Benchmark for double perovskite Ba2HoRuO6

### Volume
| source | value | notes |
|---|---|---|
| measured | 14.51 Å³/atom | diffraction |
| DFT (r2SCAN) | 14.46 Å³/atom | calculated |